Formula  Symmetry  Theory  Result  expt.
SrO4  C2/c  DFT-PBEsol  lattice constant a 4.878 Å; lattice constant b 7.928 Å; lattice constant c 6.306 Å; density 4.138 g/cm³; mean distance to the nearest neighbour 1.578 Å; β of the conventional cell 93.55 °  -
anosovite-type Ta3N5  -  DFT-r2SCAN  lattice constant a 3.880 Å; lattice constant b 10.28 Å; lattice constant c 10.31 Å; density 9.902 g/cm³; mean distance to the nearest neighbour 1.998 Å; shortest distance from Ta to its first shell of neighbours 1.951 Å  a = 3.893, b = 10.264, c = 10.264 Å (diffraction, on the paper's own axes), density = 9.85 g/cm³